Simulation summary

| Compound | Space group | Case | Functional | Remark | Result | observed |
|---|---|---|---|---|---|---|
| cubic HgTe (mercuric telluride) | F-43m | - | r2SCAN meta-GGA | - | cell length a 6.568 Å | a = 6.463 Å (zincblende, 300 K) |
| α-manganese sulphate | - | - | DFT-LDA | in its own antiferromagnetic order | net magnetization 0.0 μB/atom | - |
| rhombohedral LuCo3 | R-3m | - | r²SCANh | - | cell volume per atom 14 Å³/atom | - |
| LaAu2Ge2 | I4/mmm | - | revPBE | - | cell volume per atom 22 Å³/atom | - |
| rocksalt lithium chloride | Fm-3m | - | HSE06 hybrid DFT | - | calculated direct gap Eg^dir 7.78 eV | band gap 9.4 eV (NaCl structure) |
| cubic cobalt monoxide | Fm-3m | - | vdW-DF2 | - | ΔHf -0.9 eV per atom | formation enthalpy -239.3 kJ/mol (cubic, 298 K) |
| tetragonal Zr2Co | I4/mcm | - | vdW-DF3-opt2 | - | Zr spin magnetic moment ms 0.00 Bohr magnetons; Co spin magnetic moment ms 0.00 Bohr magnetons | - |
| gamma-titanium monoaluminide | - | - | SCAN | - | ΔHf -0.4 eV per atom | formation enthalpy -72.7 kJ/mol |
| Pb4Ga4GeS12 | P-421c | - | rev-vdW-DF2 | - | ΔHf -0.6 eV per atom | - |
| tetragonal Hf2Au | I4/mmm | - | r²SCAN+D4 | - | ΔHf -0.5 eV per atom | - |
| rutile-type manganese difluoride | - | - | BLYP | - | longitudinal sound velocity 5.62 km s⁻¹; transverse speed of sound 2.72 km s⁻¹; Debye temperature 371 K | longitudinal speed of sound 5.71 km/s (rutile, polycrystal), transverse speed of sound 2.804 km/s (rutile, 298 K, isotropic Hill average from single-crystal elastic constants, resonance), Debye temperature 397.6 K (rutile, 298 K, from elastic constants, from Hill average sound velocities at room temperature, resonance) |
| c-trizirconium tetranitride | I-43d | at the r²SCAN equilibrium geometry | HISS | - | calculated band gap Eg 2.1 eV | band gap 1.6 eV (cubic Th3P4 type, direct; spectroscopy combined with theory, soft X-ray spectroscopy) |
| LiMnPO4 | Pnma | on the r2SCAN structure | HSE06 hybrid DFT | on the structure from r²SCAN, of the electrons alone, at long wavelengths | optical index n 1.67; birefringence Δn 0.0139 | refractive index 1.668 (at 589 nm, middle principal value), size of the birefringence 0.014 (lithiophilite, at 589 nm, approximate maximum birefringence) |
| orthorhombic TbFeO3 (terbium orthoferrite) | Pnma | - | HSEsol | - | cell volume per atom 11 Å³/atom | volume 11.39 Å³/atom (diffraction) |
| BaB6 | Pm-3m | - | LAK | - | elastic stiffness c33 392 GPa; elastic stiffness c44 114 GPa; elastic stiffness c66 114 GPa | - |
| calcite-type ferric borate | R-3c | - | DFT (PBEsol) | - | cell volume per atom 9 Å³/atom | volume 8.95 Å³/atom (diffraction) |